DFT results

According to r²SCAN, Tl<sub>3</sub>Mo<sub>15</sub>Se<sub>19</sub> [P2<sub>1</sub>/m] has a compression modulus of 41 GPa.
According to r²SCANh, Cr<sub>11</sub>Si<sub>24</sub>As [F222] has a mean atomic volume of 11.8 Å^3/atom.
At the r²SCAN level, VFeSb(1 0 0) surface [F-43m] shows a WF of 3.60 eV.
As measured, PbBiO2Cl (Cmcm) has a density of 8.24 g/cm³ (perite, X-ray cell). At the r²SCAN level, PbBiO2Cl [Cmcm] shows a ρ<sub>calc</sub> of 8.12 g cm⁻³, an energy above the convex hull of competing phases of -64 meV/atom and a cohesive energy per atom of 3.82 eV/atom.
According to DD-RSH-CAM, BaErAgS3 [C2/m] (remark: 4f levels left out) has a calculated VBM–CBM gap of 2.35 eV.
According to r²SCAN, the (210) surface of Zn2Sn2AsP3 [C2] has a specific surface energy of 0.82 J/m^2.
According to r²SCAN+rVV10, ErBiTe<sub>3</sub> [R3m] has a ΔH<sub>f</sub> of -0.93 eV/atom.
At the r²SCAN+rVV10 level, ilmenite-type manganese metagermanate [R-3] shows a compression modulus of 192 GPa.
At the r²SCAN+U level, Li<sub>4</sub>Ti<sub>5</sub>V<sub>3</sub>O<sub>16</sub> [Cm] shows a mean atomic volume of 10.2 Å^3/atom.
According to r²SCAN, LaPd<sub>3</sub>Si<sub>2</sub> [C2/m] has a ρ<sub>calc</sub> of 8.05 g cm⁻³, an energy above the convex hull of competing phases of 7 meV/atom, a cohesive energy per atom of 5.16 eV/atom and a density of states at the Fermi level of 0.44 per eV per atom.
According to r²SCAN, AlSiCN(1 3 0) surface [Pmn2<sub>1</sub>] has a specific surface energy of 2.55 J/m^2.
According to r²SCAN+rVV10, YB<sub>2</sub>C<sub>2</sub>(1 1 2) surface [P4/mbm] has a WF of 2.70 eV.
According to r²SCAN, InAsSe(0 0 1) surface [Pnma] has a r2SCAN molecular adsorption energy of CH<sub>4</sub> of -0.06 eV.
According to GGA-PBEsol, La<sub>3</sub>Ni<sub>4</sub>P<sub>4</sub>O<sub>2</sub> [I4/mmm] has a ΔH<sub>f</sub> of -1.65 eV/atom.
At the r²SCAN+rVV10 level, Y<sub>4</sub>TlS<sub>2</sub> [Cmcm] shows a net magnetization of 0.00 μ_B/atom.
According to r²SCAN, TaBe(0 1 0) surface [Cmcm] has a specific surface energy of 2.85 J/m^2.
At the r²SCAN level, KVN<sub>2</sub> [Pbca] shows a ρ<sub>calc</sub> of 3.12 g cm⁻³, an energy above the convex hull of competing phases of -192 meV/atom and a cohesive energy per atom of 4.72 eV/atom.
At the r²SCAN+U level, Mn<sub>3</sub>SiO<sub>4</sub>F<sub>2</sub> [Pnma] shows a mean atomic volume of 12.1 Å^3/atom.
According to r²SCAN+rVV10, LaRh<sub>3</sub>Ge<sub>2</sub> [P6/mmm] has a compression modulus of 169 GPa.
At the RPBE level, the (110) surface of LaPd3Se4 [Pm-3n] shows a RPBE ΔE<sub>ads</sub>(*C) of 3.23 eV.
At the r²SCAN+rVV10 level, La<sub>2</sub>ICl<sub>5</sub> [Cm] shows a ΔH<sub>f</sub> of -2.53 eV/atom.
According to r²SCAN, a neutral vacant nitrogen site in Zr<sub>4</sub>N<sub>5</sub> [I4/m] (N-rich chemical potentials) has an energy of formation of 2.89 eV.
At the r²SCAN level, the (021) surface of ZrGe2 [Cmcm] (remark: on (021), next to Ge and Zr) shows an energy barrier for H<sub>2</sub> dissociation from the molecularly adsorbed state (r²SCAN) of 0.45 eV, an E<sub>a</sub>(H<sub>2</sub>(g) dissociative adsorption, r2SCAN) of 0.342 eV, a H<sub>2</sub> dissociated-state energy with the fragments next to each other (r2SCAN meta-GGA) of -0.21 eV and a transition-state energy E<sub>TS</sub> for dissociative adsorption of H<sub>2</sub> (r²SCAN) of 0.34 eV.
At the r²SCAN level, YScO2 [R-3m] shows a ΔH<sub>f</sub> of -3.17 eV/atom.
Measurements on SnI4 (Pa-3) find an optical gap of 2.6 eV (film, UV-vis absorption). According to DD-RSH-CAM with spin-orbit coupling, tin(IV) iodide [P2<sub>1</sub>/c] has a calculated VBM–CBM gap of 3.28 eV.
According to G₀W₀@r²SCAN, with the vacuum from r²SCAN, the (100) surface of YAlO3 [Pnma] (remark: about 0.3 eV less on a face of like energy) has a one-shot GW electron affinity at the most stable facet of 0.17 eV and a G₀W₀ ionization energy (IE) of the lowest-energy facet of 8.54 eV.
At the HSE06+D3 level, Mg2P2Se6 [R-3] shows a ΔH<sub>f</sub> of -0.73 eV/atom.
According to r²SCAN, Sc6SiS5 [C2/m] has a rigidity modulus of 62 GPa and an elastic modulus (E) of 154 GPa.
According to B3LYP, Ba<sub>7</sub>TiW<sub>8</sub>O<sub>32</sub> [P1] has a mean atomic volume of 17.2 Å^3/atom.
According to r²SCAN, VMn2B4 [Immm] has a highest magnetic moment on any atom of 2.28 Bohr magnetons, a magnetization of 0.93 T, a magnitude of the spin polarisation of the Fermi-level density of states of 20 % and a magnetic energy difference ΔE = E<sub>other</sub> − E<sub>FM</sub> (lowest-energy other order) of 60 meV per magnetic atom.
According to GGA-PBEsol, scandium monogermanide(1 0 1) surface [Cmcm] has a WF of 4.12 eV.
At the r²SCAN level, PrGd<sub>7</sub>Mo<sub>12</sub>O<sub>48</sub> [Cm] (remark: 4f levels left out) shows a calculated VBM–CBM gap of 4.02 eV.